[PBEsol] monoclinic Sr3Ca3HfO8 (C2/m), -2% uniaxial strain along [001]: conduction-band effective mass = 0.65 m₀
[r2SCAN] TaNbW2Co8 (P3m1): electronic density of states near the Fermi level (within about 0.4 eV) = 1.393 states/eV per atom
[PBEsol] CoNi4 (I4/m), +1.5% shear strain between [110] and [001]: magnetization M = 0.83 Bohr magnetons per atom
[PBEsol] CaZnBiSb (I4/mmm), +1% biaxial strain in the (100) plane: electronic density of states near the Fermi level (within about 0.2 eV) = 0.208 states/eV per atom, energy difference ΔE with respect to the unstrained lattice = 0.593 meV per atom, half-trace of the in-plane stress tensor (compression negative) = 0.482 GPa
[PBEsol] NaRhS2 (R3m) (remark: without LO-TO splitting): maximum zone-center phonon frequency (no LO-TO splitting) = 325 cm^-1
[BLYP] monoclinic Cs4PtO4 (C2/m) (remark: doubtful: it includes the strain energy of another functional's geometry): formation energy = -1.26 eV per atom
[HSE06] trigonal In2Al2PAs3 (P3m1): theoretical smallest direct gap = 1.294 eV
[r2SCAN] hexagonal Cd3PtGa3Ge2 (P-62m), at 3 GPa: relative volume change = -3.367 %
[PBEsol] TiFe2Ga (P4/mmm): ρ_calc = 8.015 g/cm3, average nearest-neighbour interatomic distance = 2.491 angstrom, a = 3.992 angstrom, cell length c = 2.981 angstrom, average of the 8 shortest interatomic distances from the Ga site = 2.491 angstrom
[PBEsol] orthorhombic LaIn2O4 (Cmcm): Θ_D (elastic) = 339.6 K
[r2SCAN] TaRhCoHg (I-4m2): electronic density of states near the Fermi level (within about 0.2 eV) = 0.439 states/eV per atom, ⟨v_F⟩ = 4.940 10⁵ m/s
[vdW-DF3-opt2] orthorhombic BaCuSO (Pmmm), -1.5% uniaxial strain along [001]: electronic density of states near the Fermi level (within about 0.2 eV) = 0.404 states/eV per atom, ⟨v_F⟩ = 4.385 10⁵ m/s, energy difference ΔE with respect to the unstrained lattice = 0.652 meV per atom, uniaxial stress (tension positive) = -0.640 GPa
[PET-OMat-S (machine-learned potential)] orthorhombic NiAgCu12Ge2 (Imm2), -3.6% biaxial strain in the (001) plane: atomic volume = 12.2 Å3/atom
[HSE06] tetragonal AgCu2GaTe4 (I-42m), +2% biaxial strain in the (001) plane: electronic density of states near the Fermi level (within about 0.2 eV) = 0.499 states/eV per atom
[PBEsol] rhombohedral CaZnSeTe (R3m) (remark: doubtful: the gap is so narrow that the bands may be crossed or inverted): theoretical band gap = 0.14 eV
[r2SCAN] cubic nickel diphosphide (Pa-3), on the lattice of PtP2 (remark: doubtful: the k-mesh, or the interpolation on it, may be too coarse): polycrystalline shear modulus in the Voigt-Reuss-Hill approximation = 82.48 GPa, Young's modulus E in the Hill approximation = 175.0 GPa, C11 = 208.9 GPa, C12 = -4.84 GPa, C44 = 69.30 GPa
[r2SCAN] monoclinic Ge4Si7C (Pm): formation energy = 0.17 eV per atom
[MS1] hexagonal Ti4RuAlC2 (P-6m2): formation energy = -0.67 eV per atom
[PBEsol] monoclinic BaSr2MgTe4 (P2/m): conduction-band effective mass = 0.17 m₀
[revM06] rhombohedral LiScSeTe (R3m): theoretical band gap = 3.20 eV
[PBEsol] orthorhombic Hf4Ir (Ibam): atomic volume = 20.6 Å3/atom
[PBEsol] tetragonal Hf3MnPd12 (P4/mmm), +3% shear strain between [001] and [110]: electronic density of states near the Fermi level (within about 0.4 eV) = 0.373 states/eV per atom, spin polarisation in the vicinity of the Fermi level = 14.72 %, energy difference ΔE with respect to the unstrained lattice = 4.954 meV per atom, tangential stress = 3.474 GPa
[HSE06] orthorhombic Cd3MgS2Te2 (Pmm2), -1.6% biaxial strain in the (100) plane: theoretical smallest direct gap = 1.632 eV
[HSE06] černýite (copper cadmium tin sulphide), +1% uniaxial strain along [110]: atomic volume = 21.6 Å3/atom
[MACE-MPA-0 (machine-learned potential)] La3SnO2 (I4/mmm): formation energy = -2.28 eV per atom
[BEEF-vdW] YGaO3 (Pm-3m): incompressibility = 182 GPa
[r2SCAN] Y2WMoGe2C (Cm), +3% uniaxial strain along [001]: longest Ge–X distance (X = first-shell neighbor) = 2.711 angstrom, average transverse strain = -0.834 %
[PBEsol] orthorhombic Au3Zn (Immm), on the lattice of Au3Al: theoretical band gap = 0.00 eV
[PBEsol] Al3In2N2Sb3 (Cm): electronic density of states near the Fermi level (within about 0.2 eV) = 0.116 states/eV per atom
[HSE06] cubic manganese silicide (Pm-3m): atomic volume = 10.4 Å3/atom [measured: MnSi (P213): volume = 11.84 Å³/atom (diffraction)]
[MGGAC] 1T-palladium ditelluride, -3% biaxial strain in the (10-10) plane: electronic density of states near the Fermi level (within about 0.2 eV) = 0.452 states/eV per atom, ⟨v_F⟩ = 6.593 10⁵ m/s
[PET-OMat-S (machine-learned potential)] FeSn2 (I4/mcm), -1.6% biaxial strain in the (001) plane: energy difference ΔE with respect to the unstrained lattice = 5.582 meV per atom, half-trace of the in-plane stress tensor (compression negative) = -3.021 GPa